Simulation summary

## orthorhombic Zn4Si2O7(OH)2·H2O [Imm2, No. 44]
r²SCAN+rVV10 results
formation energy: -1.91 eV/atom
measured: formation enthalpy -3865 kJ/mol for Zn4Si2H4O10 (298.15 K, melt solution calorimetry)

## alpha-platinum dioxide [P-3m1, No. 164]
r²SCAN+rVV10 results
remark: without LO-TO splitting
highest zone-center phonon: 578 cm-1
measured: highest zone-centre phonon 560 cm⁻¹ (α, Eg, highest of Raman-active modes only, Raman scattering)

## orthorhombic SnBrF [Ama2, No. 40]
G0W0@r²SCAN (with r²SCAN's spin-orbit coupling added) results
computed least direct gap by G0W0 with spin-orbit coupling: 4.63 eV
computed excess of the least direct gap over the band gap by G0W0 with spin-orbit coupling: 0.02 eV

## rhombohedral Bi2Au3Na3 [R-3m, No. 166]
HSE06 with spin-orbit coupling results
band gap by HSE06 with spin-orbit coupling: 0.00 eV
topological band gap by HSE06: 0.00 eV

## cubic Rh2MgLa [Fm-3m, No. 225]
a learned potential, quasi-harmonic to first order, on a structure that the potential relaxed and DFT didn't results
thermal expansion along c at 300 K by a learned potential: 12.1 10⁻⁶/K

## cubic BiTh [Fm-3m, No. 225]
linear response in PBEsol results
electron-phonon coupling λ: 0.38

## rhombohedral Ta7Sr4Na5O24 [R3, No. 146]
HSE06 results
computed band gap: 4.43 eV

## LuAlB4 [Cmmm], wavelength: 633, thickness: 10
r²SCAN+rVV10, from the optical spectrum results
plasma energy of the free electrons: 4.45 eV

## monoclinic WBa3O3N2 [Cc, No. 9]
r²SCAN+rVV10 results
formation energy: -2.23 eV/atom

## NaAgF4 [I4/mcm]
r²SCAN results
static dielectric constant: 5.2

## orthorhombic MoTi3C4 [Pmmm, No. 47]
PBE results
magnetic moment: 0.00 μB/atom

## KICl2 [Pnma]
HSE06 results
computed band gap: 3.33 eV